First-principles data

formula & symmetry & theory & volume [Å³/atom] & lab value \\
\hline
lead zirconium titanium oxide Pb$_{2}$ZrTiO$_{6}$ & Pmm2, no. 25 & r2SCAN & 14 & - \\
strontium cadmium antimonide SrCd$_{2}$Sb$_{2}$ & P$\bar{3}$m1, no. 164 & AM05 & 30 & volume = 30.04 Å³/atom (diffraction) \\